Calculated properties

Calculations on CrB-type WB with PET-OMat-S (machine-learned potential) yield a V/N of 11 Å3/atom. In experiments on WB (I41/amd), the volume is 10.27 Å³/atom (diffraction).
With r2SCAN+D3(BJ), we obtain for Ca2GeSiN4 in I-4 a V/N of 12 Å3/atom.